First-principles data

| crystal | symmetry | theory | V/N [Å³ per atom] | experiment |
|---|---|---|---|---|
| tetragonal Cu3SbSe4 | I-42m, No. 121 | r2SCAN+rVV10 | 22.3 | volume = 22.59 Å³/atom (diffraction) |
| cubic CuAgZn4 | F-43m, No. 216 | r2SCAN | 14.2 | - |
| rhombohedral SnF3 | R-3, No. 148 | r2SCAN+rVV10 | 15.8 | - |
| TiRu2Zn | Fm-3m | r2SCAN | 13.8 | - |
| tetragonal diniobium nitride (Nb2N) | I41/amd, No. 141 | r2SCAN | 13.3 | - |
| monoclinic thallium metavanadate (TlVO3) | Cm, No. 8 | r2SCAN+rVV10 | 14.4 | - |
| orthorhombic Cs3PtGe4 | Pmmn, No. 59 | r2SCAN+rVV10 | 34.6 | - |
| orthorhombic potassium chlorite (KClO2) | Cmcm, No. 63 | r2SCAN+rVV10 | 17.1 | volume = 18.07 Å³/atom (293 K, diffraction) |
| monoclinic SnGeCl2F2 | Pc, No. 7 | r2SCAN+rVV10 | 21.6 | - |
| monoclinic Na3Hg6Sn4F23 | Cm, No. 8 | r2SCAN | 18.1 | - |
| tetragonal Nb2Be | I4/mcm, No. 140 | r2SCAN | 14.8 | - |
| orthorhombic AlSeBr | Pnma, No. 62 | r2SCAN+rVV10 | 27.5 | - |
| LiPdH3 | Pm-3m | PBE | 8.6 | - |
| rhombohedral Cu2AgAu7AlO2 | R3m, No. 160 | r2SCAN+rVV10 | 14.6 | - |
| trigonal Ir3Te5Se | P31m, No. 157 | r2SCAN+rVV10 | 23.6 | - |
| La3Ru2Ge3 | Cmcm | r2SCAN | 23.0 | - |